DFT results

With GW (G₀W₀@PBE), we obtain for GaAlN2 in Pmc21 (-3% uniaxial strain along [010]) a calculated smallest direct gap of 4.363 eV. With GGA-PBEsol, we obtain for hcp Ca in P63/mmc (started as hcp) a volume of 41 Å³ per atom. Experimentally, Ca (Fm-3m) has a volume of 43.93 Å³/atom (298 K, diffraction).